Calculated properties

Compound, Space group, System, Functional, Remark, Result, experiment
ordered PbS₀.₅Se₀.₅, C2/m, "(010) facet, 4.2 Å film", LDA, -, ionization energy 5.00 eV, -
CdMgSTe, P3m1, "(11-20) surface, 8.6 Å film", PBEsol, -, ionization energy 5.85 eV, -
ordered W₀.₅Mo₀.₅S₂, Pmmn, "two-dimensional (2D) nanosheet, 2 layers", r2SCAN+rVV10, -, calculated smallest direct gap 1.803 eV, "bulk W0.5Mo0.5S2 (alloy, P63/mmc): smallest direct gap 1.85 eV (photoluminescence)"
BaSrGaVO₆, F4̄3m, -, PBEsol, -, mean electron mass 1.57 m_e, -
Ge₂BiSb₃Te₈, Pm, "two-dimensional (2D) nanosheet, 1 layer", rev-vdW-DF2, -, hole mass (harmonic mean over directions) 0.328 m_e, -
WMoS₂Se₂, P6̄m2, "Cr substitutional on Mo, 1 in 4", PET-OMat-S+D3(BJ) (machine-learned potential), -, substitution energy 0.83 eV, -
HfZrSi₂O₈, I4̄m2, -, PBE, -, volume 11.1 Å³/atom, -
ordered In₀.₇₅Ga₀.₂₅Se, I4̄2m, -, PW91, doubtful: the gap is so narrow that the bands may be crossed or inverted, calculated band gap 0.13 eV, -
sodium lanthanum oxide, R3̄m, "(112̄0) facet, 5.4 Å film", SCAN, -, ionization energy 3.49 eV, -
KRbNiO₂, Cmcm, -, PBE+U, doubtful: it includes the strain energy of another functional's geometry, energy of mixing from Rb2NiO2 and K2NiO2 in the I4/mmm structure 6.403 meV/atom, -
Ta₅NbC₃, Cm, "vanadium substitutional on Ta (site 1 of 5), 10% V", r2SCAN, -, lattice constant a 16.10 Å; lattice constant b 3.098 Å; lattice constant c 4.923 Å; mean distance from the doped site to its 3 nearest neighbours 2.090 Å; change in volume per atom -1.572 %, -
ordered Cd₀.₅Zn₀.₅Te, P3m1, "(112̄0) facet, 8.8 Å film", PET-OMAD-S (machine-learned potential), -, surface energy 0.22 J/m2, -
α-silicon nitride, P31c, "S substitutional on N (site 3 of 4), 1 in 16", SevenNet-0+D3(BJ) (machine-learned potential), -, substitution energy 3.20 eV, -
ordered Sn₀.₅Si₀.₅C, R3m, "(112̄0) facet, 5.0 Å film", PBE, -, calculated smallest direct gap 0.195 eV, -
B27 iron monoboride, -, -, PBEsol, -, density of states within about 0.4 eV of the Fermi level 0.794 states/eV per atom; spin polarisation near the Fermi level -64.68 %; largest spin moment on one atom 1.184 μB, "ordered moment 1.1 μB (for Fe, 4 K, magnetisation)"
TiNbSi4, Amm2, -, MACE-MPA-0 (machine-learned potential), -, energy of formation -0.52 eV/atom, -
mohite (dicopper tin trisulfide), -, -, PET-MAD-S 1.6 (machine-learned potential), -, volume 20.0 Å³/atom, volume 20.11 Å³/atom (diffraction)
rock-salt BaS, Fm-3m, "La substituting for Ba, 25% La", PBEsol, -, calculated widest gap near the Fermi level 1.312 eV; calculated gap between filled and empty levels 0.000 eV, undoped BaS (Fm-3m): band gap 4.0 eV
WMoSSe₃, P3m1, "Sb substitutional on Mo, 1 in 4", vdW-DF-C09, -, calculated gap between filled and empty levels 0.000 eV, -
TiTaAl₄, Amm2, "neutral H interstitial, 36-atom cell, from the pure elements", PBE, -, defect formation energy 0.43 eV, -
InGaNSb, Cm, -, LDA, doubtful, density of states within about 0.2 eV of the Fermi level 0.258 states/eV per atom, -
ZrVF₆, I4/mmm, "neutral Zr-on-vanadium antisite defect, 32-atom cell", PBEsol, -, calculated gap between filled and empty levels 0.000 eV, -
niobium(V) oxide, -, "neutral O monovacancy (site 1 of 5) in a sheet, 28-atom cell, O-rich", r2SCAN, -, defect formation energy 6.01 eV, -
ordered InTe₀.₅Se₀.₅, Cm, "two-dimensional (2D) nanosheet, 2 layers", HSE06@PBE, -, calculated band gap 1.47 eV, -